Simulation summary

* Sn₄CGe₃ [Amm2]: r²SCAN N(E) within ~0.4 eV of E_F 0.253 states/eV per atom, highest Γ-point phonon frequency of the simulation cell 478.1 cm^-1
* FeIr7 [Fm-3m]: SevenNet-0 (machine-learned potential) (remark: not the ground state; without LO-TO splitting) highest phonon wavenumber at q = 0 (without LO–TO splitting) 141 cm^-1
* Al₂In₃Sb₃As₂ [R3m], external pressure of 1.5 GPa: HISS (remark: doubtful) computed band-gap energy 0.5 eV
* TaHfSi [Ima2]: PET-OMat-S (machine-learned potential) (remark: without LO-TO splitting) highest phonon wavenumber at q = 0 (without LO–TO splitting) 383 cm^-1
* Cr₇V [Pm3̄]: GGA-PBEsol atomic volume 12 Å^3/atom
* magnesium orthosilicate (Mg₂SiO₄) [P3̄m1], uniaxial strain ∥ [112̄0]: +1.2%: r²SCAN E(ε) − E(0) 0.650 meV per atom, uniaxial stress (tension positive) 1.645 GPa
* wurtzite InP [P63mc], -2.4% biaxial strain in the (11-20) plane, other dimensions held: DFT-LDA computed band-gap energy 0.7 eV; vs experiment: InP (P63mc): band gap 1.42 eV (nanostructure, 300 K, photoluminescence)
* TaW3 [Immm], +1% biaxial strain in the (001) plane: r²SCAN lowest zone-centre optic mode frequency (negative when imaginary) 154.0 cm^-1
* TiCuPt [P63/mmc]: GGA-PBEsol (remark: doubtful: the cell is unstable against strain in DFT) C11 198.6 GPa, C12 247.8 GPa, C13 126.5 GPa, C33 283.4 GPa, C44 24.74 GPa
* Ir₂HfB₂ [I4/mmm]: r²SCAN calculated density 15.78 g cm⁻³, mean nearest-neighbour (NN) spacing 2.218 Å, unit-cell parameter a 3.791 Å, lattice parameter c 8.562 Å, average nearest-neighbor distance at the 4-coordinate Ir site 2.244 Å
* Ca3Ga6BiSb2 [C2/m]: GGA-PBEsol atomic volume 23 Å^3/atom
* CdI2-type SiS2 [P-3m1]: HSE06+D3(BJ) computed band-gap energy 2.2 eV